First-principles data

DFT-PBEsol run on CoNi3GeSi3 (R3) finished: average volume per atom = 11.3 Å³/atom
rev-vdW-DF2 run on AgC4N3 (Ima2), under 4 GPa pressure finished: average volume per atom = 13.3 Å³/atom
DFT-r2SCAN run on A15 V3Sn (Pm-3n) finished: average volume per atom = 15.0 Å³/atom [experimental value: volume 14.99 Å³/atom (diffraction)]
PET-MAD-S 1.6 (machine-learned potential) run on Nb2AlC MAX phase (P63/mmc), +1.2% uniaxial strain along [11-20] finished: average volume per atom = 14.6 Å³/atom
DFT-r2SCAN run on Tl4MnSnF12 (R-3m), under biaxial strain of -1% in the (0001) plane finished: average volume per atom = 17.2 Å³/atom
DFT-PBEsol run on MnPt7 (Cmmm), under biaxial strain of +1.5% in the (001) plane finished: average volume per atom = 14.9 Å³/atom
DFT-r2SCAN run on NiAuPd3Al (P-6m2) finished: average volume per atom = 14.7 Å³/atom
DFT-HSE06 run on Au2Ag6Bi (Immm) finished: average volume per atom = 19.0 Å³/atom
PET-OMat-S (machine-learned potential) run on Sc4NiPt3Cu4Sn4 (P-43m), under biaxial strain of +1% in the (001) plane finished: average volume per atom = 17.0 Å³/atom
MACE-MPA-0 (machine-learned potential) run on Fe6Pd5Ni (Immm) finished: average volume per atom = 13.6 Å³/atom
SevenNet-0 (machine-learned potential) run on Cu4PbSiS4Se2 (Cm), under biaxial strain of -2.4% in the (001) plane finished: average volume per atom = 20.3 Å³/atom
PET-OMat-S (machine-learned potential) run on TiV3In2Ge2 (P3m1) finished: average volume per atom = 18.1 Å³/atom
EAM (force field) run on Ag7Cu3 (C2/m), under 8 GPa pressure finished: average volume per atom = 14.6 Å³/atom
rigid-ion Morse (force field) run on ilmenite-type MgGeO3 (R-3), ε_[1-100] = -0.5%, uniaxial finished: average volume per atom = 9.9 Å³/atom [experimental value: unstrained MgGeO3 (R-3): volume 9.67 Å³/atom (diffraction)]
DFT-PBEsol run on Sr2CuO2Cl2 (I4/mmm), ε_[110] = +1%, uniaxial finished: average volume per atom = 17.3 Å³/atom [experimental value: unstrained Sr2CuO2Cl2 (I4/mmm): volume 17.63 Å³/atom (diffraction)]
DFT-r2SCAN run on Nb6GeSb (Pm-3) finished: average volume per atom = 17.8 Å³/atom